Calculated properties

hexagonal MnNi5 (space group P-62m) / DFT-PBEsol / bulk modulus B 201 GPa
monoclinic Ag2SSe5Ta2 (space group Cm), uniaxial [010] strain of +2% / DFT-r2SCAN / calculated bandgap energy 0.00 eV
triclinic Cl2FeN3SSe (space group P-1) / DFT-HSE06 / largest atomic spin magnetic moment 2.978 μ_B
rhombohedral Nb2Os3Sn2 (space group R3m), uniaxial [0001] strain of -1% / DFT-r2SCAN / atomic volume 17.8 Å³ per atom
orthorhombic BMoTa (space group Cmcm) / BLYP / DOS within ~0.2 eV of EF 0.383 states/eV per atom
tetragonal CuFSSr (space group P4/nmm), uniaxial [001] strain of -3.6% / PBEsol+D3(BJ) (remark: doubtful) / hole effective mass mh* harmonically averaged over directions 0.853 mₑ
tetragonal Al8Fe4Hf (space group I4/mmm), 7.5 GPa / DFT (LDA) / DOS within ~0.4 eV of EF 0.560 states/eV per atom / electron spin polarization in an energy window around EF -4.89 % / largest atomic spin magnetic moment 1.045 μ_B / MCA energy (positive for easy-axis anisotropy) -0.129 meV per atom / magnetocrystalline anisotropy constant K (K > 0 for an easy axis) -1.631 MJ/m³ / M_orb for the most magnetic atomic species 0.024 μ_B
triclinic SSb4Se3Te4 (space group P1), uniaxial [010] strain of -3% / DFT-r2SCAN / calculated smallest direct gap 0.496 eV
NaInHfF6 (space group P312) / AK13 / calculated smallest direct gap 6.211 eV
rhombohedral AgI3 (space group R-3m), 6 GPa / MS0 / atomic volume 32.4 Å³ per atom
cubic PdPtTi6 (space group Pm-3) / DFT-PBEsol / formation energy -0.52 eV per atom
rutile MgF2 (space group P42/mnm), -1% biaxial strain in the (001) plane / CHGNet 0.3.0 (machine-learned potential) / atomic volume 11.2 Å³ per atom; vs measured: unstrained MgF2 (P42/mnm): volume = 10.73 Å³/atom (diffraction)
Te2O2SeS (space group Pm) / rev-vdW-DF2 (remark: doubtful: it relaxed to a cell whose proportions differ from the given one's by over 8%; without LO-TO splitting) / ω_max(Γ) 570 1/cm
tetragonal GeRh8 (space group I4/mmm), (110)-plane biaxial strain: +3%, cell clamped out of plane / DFT-r2SCAN / DOS within ~0.2 eV of EF 1.526 states/eV per atom / half-trace of the in-plane stress tensor (compression negative) 13.70 GPa
trigonal AcCoO6Ru (space group P312), (10-10) biaxial strain, ε = -3% / DFT-r2SCAN / atomic volume 12.7 Å³ per atom
triclinic silver dimolybdate / rMGGAC / calculated bandgap energy 1.44 eV; vs measured: band gap = 2.63 eV (diffuse reflectance)